Simulation summary

## LaCu2Zn4 [I4/mmm], (101) surface, 12.1 Å film
r²SCAN+D3(BJ)+SOC results
work function: 4.52 eV

## AgCu3 [Imma], (110) surface, 7.9 Å film
r²SCAN+D3(BJ)-ATM+SOC results
density of states within about 0.2 eV of the Fermi level: 0.318 states/eV per atom

## RbRuCl6 [R-3m]
PBEsol+DMFT results
largest lasting moment of a d shell in the paramagnet: 2.374 μB
largest instantaneous moment of a d shell: 2.708 μB

## Ca₂CrO₇P [Cm, no. 8]
r2SCAN results
lattice constant a: 7.052 Å
lattice constant b: 9.157 Å
lattice constant c: 4.785 Å

## IrCuIn4 [Fmmm]
LDA results
density of states within about 0.4 eV of the Fermi level: 0.513 states/eV per atom

## C₃Ge₇Sn₂ [Cm, no. 8], Si_{C} defect (site 2 of 3), 1 of 9 replaced
LDA results
density of states within about 0.4 eV of the Fermi level: 0.077 states/eV per atom

## iron niobium fluoride FeNbF₆ [Fm-3m, no. 225], Ta_{Nb} defect, 1 of 4 replaced
LDA results
density of states within about 0.4 eV of the Fermi level: 0.565 states/eV per atom
spin polarisation near the Fermi level: -92.04 %
net spin moment of the cell: 12 μB
largest spin moment on one atom: 3.570 μB

## La-Y-Ag-Cu compound LaYAgCu [P4mm, no. 99]
SevenNet-l3i5 (machine-learned potential) results
elastic constant C44: 18.66 GPa
Poisson's ratio (Hill average): 0.360
longitudinal speed of sound in a polycrystal: 3.471 km/s
transverse speed of sound in a polycrystal: 1.624 km/s
elastic Debye temperature: 188.2 K

## ruthenium iron iridium silicide RuFeIrSi [F-43m, no. 216]
HISS results
density of states within about 0.4 eV of the Fermi level: 0.324 states/eV per atom
spin polarisation near the Fermi level: 4.28 %
largest spin moment on one atom: 3.653 μB

## Br₅Cs₂FRe (100) [I4mm, no. 107], 11.2 Å thick film
HSE06 results
remark: not the ground state
surface energy: 0.08 J/m2

## GeMg₄O₈Sn [F-43m, no. 216]
MACE-MPA-0 (machine-learned potential) results
volume: 11.1 Å³/atom

## rubidium sodium cadmium telluride RbNaCdTe₂ [Cccm, no. 66]
PBEsol results
lattice constant a: 6.792 Å
lattice constant b: 15.18 Å
lattice constant c: 6.737 Å
density: 4.554 g/cm³
mean distance to the nearest neighbour: 3.101 Å
mean distance from Te to its 4 nearest neighbours: 2.975 Å

## Co2Ge3O8 [C2/m], (100) surface, 4.8 Å film
r²SCAN+rVV10 results
net moment: 0.46 μB/atom

## Rh-Cu-Zn compound RhCu₄Zn₅ [P4/mmm, no. 123], (110) facet, 8.3 Å thick film
BEEF-vdW results
remark: doubtful: it includes the strain energy of another functional's geometry
surface energy: 1.09 J/m2

## Ca2NiWO6 [P21/c]
optPBE-vdW results
largest spin moment on one atom: 1.562 μB
measured: ordered moment 1.94 μB (for Ni, 10 K, neutron powder diffraction)

## silver hafnium chloride Ag₂HfCl₆, Pb_{Ag} defect in a sheet, 1 of 8 replaced
r²SCAN+rVV10 results
work function: 3.87 eV

## MnNb₂S₄Se₂ [P3m1, no. 156]
rVV10 results
remark: not the ground state
lattice constant a: 3.390 Å
lattice constant c: 18.79 Å

## Ba-Pd-Ga compound BaPd₂Ga [P6₃/mmc, no. 194], (11-20) facet, 8.8 Å thick film
MACE-MPA-0 (machine-learned potential) results
surface energy: 0.70 J/m2

## Cr-Ir compound CrIr₄, slab model of the (110) surface, t_film ≈ 8 Å, surface ∥ parent {210}_cubic, outermost Ir → Au
r2SCAN results
net moment: 0.49 μB/atom

## Ni-Cu-Al compound NiCu₂Al₃ [P4/mmm, no. 123]
HSE06 results
density of states within about 0.4 eV of the Fermi level: 0.165 states/eV per atom

## silver bismuth antimonide Ag₄BiSb [F-43m, no. 216], Ge_{Bi} defect, 1 of 4 replaced
PET-OMat-S (machine-learned potential) results
substitution energy: 0.46 eV

## B₂Ir₅Sc₂Si [P4/mbm, no. 127], neutral Sc_{Ir} defect (4-fold site), simulation box of 40 atoms
MVS results
density of states within about 0.4 eV of the Fermi level: 0.238 states/eV per atom

## potassium indium bromide K₃In₂Br₅ [I4/mmm, no. 139], (110) facet, 9.8 Å thick film
HSE06 results
electron affinity: 2.13 eV

## HRbS [R3m, no. 160], neutral Sᵢ defect, 36-atom cell, μi = μi(pure element)
optPBE-vdW results
remark: doubtful: it includes the strain energy of another functional's geometry
defect formation energy: 0.78 eV